Calculated properties

We ran DFT-PBEsol on WC-type NbN [P-6m2] and found that its volume is 10.7 Å³ per atom. As measured, NbN (P-6m2) has a volume of 10.44 Å³/atom (diffraction).
When Ag15InAl16Te8S24 [P1] is calculated with r2SCANh, the volume is 23.5 Å³ per atom.
When orthorhombic WO2 [Pnma] is calculated with r2SCAN+U, the volume is 10.9 Å³ per atom. When WO2 (P21/c) is measured, the volume is 11.09 Å³/atom (diffraction).
We ran r2SCAN+rVV10 on orthorhombic Al$_{2}$CdSiP$_{4}$ [Pmn2$_{1}$] and found that its volume is 20.7 Å³ per atom.
When monoclinic CoSc$_{2}$Si$_{2}$ [C2/m] is calculated with DFT-r2SCAN, the volume is 16.0 Å³ per atom.
We ran DFT-HSE06 on cubic Y$_{3}$KH$_{4}$F$_{6}$ [Fm-3m] and found that its volume is 13.4 Å³ per atom.
We ran r2SCAN+rVV10 on orthorhombic PdPbO$_{2}$ [Imma] and found that its volume is 14.9 Å³ per atom. In the lab, it shows a volume of 15.05 Å³/atom (diffraction).
When rhombohedral Ni$_{4}$CsAs$_{2}$ [R-3m] is calculated with DFT-r2SCAN, the volume is 18.0 Å³ per atom.